Pt₂S₂Te₄Zr [P3m1, #156], at 0.5 GPa by r²SCAN+rVV10 -> mean atomic volume 23.8 A^3/atom
Cu2CdSnSe2Te2 [Fmm2] by PET-OMat-S (machine-learned potential) -> mean atomic volume 28.1 A^3/atom
cubic germanium monoselenide by LAK -> mean atomic volume 23.8 A^3/atom; vs lab value: GeSe (Pnma): volume 22.57 Å³/atom (diffraction)
Li2TlAsI6 [R-3] by DFT (LDA) -> mean atomic volume 33.5 A^3/atom
BaSr4O5 [C2/m] by rigid-ion Morse (force field) -> mean atomic volume 17.7 A^3/atom
GeLu₂MgO₆ [R3, #146] by DFT-PBEsol -> mean atomic volume 11.1 A^3/atom
GePb [P6₃mc, #186] by DFT (r2SCAN) -> mean atomic volume 31.9 A^3/atom
Zr5TiSn2 [I4/mmm] by DFT (r2SCAN) -> mean atomic volume 21.6 A^3/atom